DFT results

TiO₂(B), (110) surface, 10.7 Å slab
functional: RPBE
IP: 7.06 eV
experiment: TiO2 (P42/mnm): ionisation energy = 7.67 eV (single crystal, (110) face, UPS work function plus XPS valence-band edge)

Hf₂ZrSe₆ in #164, I_{Se} (site 2 of 3), site fraction 1/24
functional: PBE+D3(BJ)
substitutional energy: 0.00 eV

MgZnO₂ in #166, (11-20) surface, 6.0 Å slab
functional: PBE0@PBE
calculated smallest valence-to-conduction band gap at the same k-point: 3.512 eV
experiment: MgZnO2 (alloy, P63mc): band gap = 4.5 eV (film)

SnGe₇Si₂ in #8, P_{Ge} (site 4 of 7), site fraction 1/21
functional: GGA-PBEsol
substitutional energy: 0.54 eV

Mg₃P₂ in #164, (11-20) surface, 10.3 Å slab
functional: r²SCAN
remark: doubtful: it includes the strain energy of another functional's geometry
surface energy per unit area: 0.98 J m⁻²

D022 TaAl₃, (100) surface, 3.8 Å slab
functional: GGA-PBEsol
surface energy per unit area: 2.20 J m⁻²

HfNbTi₂O₈ in #47, Va_{O}⁰ (next to 2 Nb and 1 Ti), supercell of 36 atoms
functional: GGA-PBEsol
near-Fermi-level density of states (DOS, window half-width ≈ 0.4 eV): 0.334 states/eV per atom

A-type Sc₂O₃, N_{O} (6-fold site), x_N = 16.7%
functional: GGA-PBEsol
a: 3.359 Å
c-axis length: 5.584 Å
mean dopant–neighbour distance over the 6 closest atoms: 2.386 Å
change in cell volume per atom: 1.301 %

SnGe₂SeTe₂ in #156
functional: rSCAN
calculated maximum gap around the Fermi energy: 0.674 eV
calculated HOMO-LUMO gap: 0.674 eV

BiSbTe in P3m1, (11-20) surface, 8.8 Å film
functional: GGA-PBEsol
surface energy per unit area: 0.44 J m⁻²

TiCu in #187, (11-20) surface, 6.8 Å slab
functional: PET-MAD-S 1.6 (machine-learned potential)
surface energy per unit area: 1.78 J m⁻²

zinc-blende AlAs in F-43m, Hg substituting for Al, 1 in 27
functional: r2SCAN+D3(BJ)
remark: doubtful
cell spin magnetic moment: 0.250 Bohr magnetons
maximum local spin moment: 0.019 Bohr magnetons

CsKO in #216
functional: HSE
calculated maximum gap around the Fermi energy: 3.238 eV
calculated HOMO-LUMO gap: 3.238 eV

Hf₂ZrSe₄STe, 2D sheet
functional: GGA-PBE
E_vac − E_CBM: 4.93 eV

CdZn4SSe4 in Cm, Sb substituting for Zn (site 1 of 4), 1 in 12
functional: RPBE+D3
cell spin magnetic moment: 1 Bohr magnetons
maximum local spin moment: 0.236 Bohr magnetons

In2S3 in R-3
functional: HSE
calculated band gap: 1.70 eV
experiment: In2S3 (beta, tetragonal, I41/amd): band gap = 2.0 eV (single crystal, optical absorption)

InScSe3 in P63/mmc, (11-20) surface, 6.5 Å film
functional: GGA-PBE
calculated band gap: 0.77 eV

BSb in F-43m, Si substituting for B, 1 in 16
functional: r2SCAN+D3(BJ)-ATM
calculated maximum gap around the Fermi energy: 0.495 eV
calculated HOMO-LUMO gap: 0.000 eV

InGa₂AlO₆ in #146, Mg_{Al}, site fraction 1/4
functional: GGA-PBE
substitutional energy: 2.81 eV

Mn₂Al₅ in #127, (100) surface, 13.2 Å slab
functional: GGA-PBEsol
total magnetic moment per atom: 0.65 μ_B/atom

RuCuAl₄ in #123, Cu_{Ru}⁰, supercell of 24 atoms
functional: GGA-PBE
near-Fermi-level density of states (DOS, window half-width ≈ 0.4 eV): 0.363 states/eV per atom

LiAgF₂ in #166, (10-10) surface, 3.4 Å slab
functional: GGA-PBEsol
surface energy per unit area: 0.80 J m⁻²

SnSb, film, in (100) orientation,, thickness: approx. 15 Å
functional: r2SCAN+SOC
workfunction: 4.30 eV

MoSi3C4 in P3m1
functional: GGA-PBEsol
heat of formation: 0.04 eV per atom